First-principles data

Calculations on Ba2InBi (space group Amm2) with DFT-PBE yield a volume of 42.2 Å3/atom.
Calculations on Li2Ni3NbO8 (space group #186) with DFT (r2SCAN) yield a magnetic moment of 0.21 Bohr magnetons per atom.
With DFT (r2SCAN), we obtain for a sheet of Sn3BiSb5Te12 a calculated band gap of 0.82 eV.
Calculations on SiO2 (space group P6222) (+1% biaxial strain in the (0001) plane) with DFT-PBE yield a cell parameter a of 5.158 Å, a unit cell dimension c of 5.521 Å, a crystallographic density Dx of 2.353 g/cm³, a mean distance to the closest neighbouring atom of 1.626 Å, a minimum distance from O to its nearest neighbors of 1.626 Å and a longest O bond length in the first coordination shell of 1.626 Å. Measurements on unstrained SiO2 (β-quartz, P6222) find a = 5.01, c = 5.47 Å (high-temperature phase) and a density of 2.53 g/cm³ (high-temperature form).
Calculations on an isolated sheet of Pt3SSe5 with DFT-PBEsol (remark: doubtful) yield a conduction band minimum below the vacuum level of 4.46 eV.
Calculations on CaFe2HfO6 (space group #155) with PET-OMat-S (machine-learned potential) yield a minimum optical phonon frequency ω_min at the Γ point (imaginary modes negative) of -211.7 cm-1.
Calculations on monoclinic NiWO4 (+1% uniaxial strain along [100]) with DFT-PBEsol (remark: not the ground state) yield a magnetic moment of 0.33 Bohr magnetons per atom.
With DFT (LDA), we obtain for ZnAl2GeO6 (space group P-6m2) (remark: doubtful: it includes the strain energy of another functional's geometry) an E_form of -2.40 eV atom⁻¹.
Calculations on HfSe2 (space group #122) with DFT-PBE yield a volume of 35.6 Å3/atom.
With PW91, we obtain for Pt2GeSi (space group #31) (+1% biaxial strain in the (010) plane) (remark: doubtful: it includes the strain energy of another functional's geometry) a strain energy of -3.497 meV atom⁻¹.
With DFT (r2SCAN), we obtain for B1 NaF a volume of 12.0 Å3/atom. When it is measured, the volume is 12.49 Å³/atom (341 K, diffraction).
Calculations on SrPbTi2O6 (space group #38) with hybrid DFT (HSE06) yield a calculated minimum direct energy gap of 3.859 eV.
With DFT-PBEsol, we obtain for BaFe2ZrO6 (space group #146) a magnetic moment of 0.00 Bohr magnetons per atom.
Calculations on In2PO5 (space group #2) (-1% biaxial strain in the (001) plane) with DFT-PBEsol yield a volume of 12.4 Å3/atom. Measurements on unstrained In2PO5 (P-1) find a volume of 12.28 Å³/atom (diffraction).
With TPSS, we obtain for Cu2AlGaO4 (space group #164) (-3% biaxial strain in the (0001) plane, other dimensions held) a strain energy of 24.05 meV atom⁻¹ and a half-trace of the in-plane stress tensor (compression negative) of -11.96 GPa.
Calculations on Ta7Co6C8 (space group #175) with DFT-PBE yield a cell parameter a of 9.535 Å and a unit cell dimension c of 2.990 Å.